- monoclinic FOSc: HSE06 computed band gap 6.45 eV
- H₃NO₄ in R3: HSE06 computed band gap 5.76 eV
- HgLi₂Na₅ in Pmma: r2SCAN net magnetization 0.00 μB/atom
- barite-type BeF₄Sr: r2SCAN E_form -3.91 eV atom⁻¹
- CdSSe₂Si in C222₁: r2SCAN with independent particles and HSE06's gap, at 589 nm birefringence Δn at 589 nm for a photon energy below the direct gap 0.050, sub-direct-gap refractive index n(589 nm) 2.47
- GeNa₂O₃ in Cmc2₁: r2SCAN, static, by perturbation theory static Kurtz–Perry effective NLO coefficient dKP 0.17 pm/V, static SHG d_max (parallel polarizations) 0.28 pm/V
- YZnSnH in P3m1: r2SCAN volume 18.0 Å³ per atom
- MgNiPdSn₂ in P3m1: r2SCAN computed band gap 0.00 eV
- NbCl5 in C2/m, temperature: 300, bands: hse06, doping: 19: Boltzmann transport at a constant relaxation time (r2SCAN's bands fitted to HSE06's, with spin-orbit coupling) p-type Seebeck coefficient S (10¹⁹ cm⁻³, 300 K, CRTA) 504 μV/K, transport effective mass at a hole density of 10¹⁹ cm⁻³ and 300 K 3.81 m_e, Fermi surface complexity factor at a hole concentration of 10¹⁹ cm⁻³ and 300 K 1.5, p-type power factor maximised over carrier concentration at 300 K for a 10 fs scattering time 10.1 μW/(cm K²), doping-optimized p-type power factor along the most favorable axis at 300 K for a 10 fs scattering time 16.3 μW/(cm K²), ratio of the maximum p-type power factor along the best axis to the worst-axis power factor at the same carrier concentration and 300 K 19.8
- CdN₃O₆Rb in R3: HSE06 volume 14.5 Å³ per atom; vs experiment: volume = 14.11 Å³/atom (diffraction)
- C₂N₂O₂Sr in Fdd2: r2SCAN net magnetization 0.00 μB/atom
- CaO₉Sr₄ in I4/mmm: HSE06 high-frequency relative permittivity 3.05, lowest zone-center optical phonon frequency 53 cm-1, maximum phonon frequency ω_max at Γ (with NAC) 1024 cm-1
- Ca₅Na₇O₄ in R3̄m: r2SCAN volume 23.9 Å³ per atom
- NaBaGe3Te in Cmcm: r2SCAN+rVV10 volume 29.2 Å³ per atom
- HNaS in Imm2: r2SCAN+rVV10 average electron effective mass 0.48 m_e
- Sb₂SrZn₂ in P3̄m1, element: Sr: a learned potential, harmonic, on a structure that the potential relaxed and DFT didn't minimum optical mode frequency at Γ from a machine-learning force field (MLFF, imaginary modes negative) 48 cm-1, MLIP highest zone-center phonon frequency without the non-analytical correction 175 cm-1, lowest phonon frequency at cell-doubling wavevectors from a machine-learning potential (negative if imaginary) 16 cm-1, wavenumber of the largest imaginary mode from a machine-learned force field (written as negative, 0 if absent) 0 cm-1, MLIP maximum phonon frequency 191 cm-1, average phonon frequency from a machine-learning interatomic potential 117 cm-1